DFT results

| Compound | Space group | Case | experiment | Functional | Remark | Result |
|---|---|---|---|---|---|---|
| beta′-AgCd | - | on the lattice of MgAg | - | PBEsol | - | electronic DOS in a window of about ±0.2 eV centered on the Fermi energy 0.245 states/eV per atom |
| GeSiO4 | P2 | -0.5% uniaxial strain along [001] | - | PET-OMAD-S (machine-learned potential) | - | atomic volume 13.2 Å³/atom |
| hexagonal AgLa<sub>3</sub>SiS<sub>7</sub> | P6<sub>3</sub> | -0.5% biaxial strain in the (0001) plane | unstrained AgLa3SiS7 (P63): volume = 22.67 Å³/atom (293 K, diffraction) | SevenNet-l3i5 (machine-learned potential) | - | atomic volume 23.0 Å³/atom |
| orthorhombic MoHfAg<sub>2</sub>F<sub>12</sub> | Cmmm | -1% uniaxial strain along [010] | - | rev-vdW-DF2 | - | E<sub>strain</sub> 0.141 meV atom⁻¹; uniaxial tensile stress (negative in compression) -0.193 GPa |
| HfZr2Ti2N5 | R3m | -1.5% biaxial strain in the (0001) plane | - | PBEsol | - | atomic volume 10.5 Å³/atom |
| orthorhombic CrMgPBr | Pmm2 | +4.5% shear strain between [010] and [001] | - | HSE06 | - | calculated band gap E<sub>g</sub> 0.00 eV |
| TiSSe | - | sheet, on the lattice of SnSSe | - | HSEsol | doubtful | EA 5.10 eV |
| WMoTe4 | - | sheet | - | r2SCAN | - | E<sub>vac</sub> − E<sub>VBM</sub> 4.93 eV |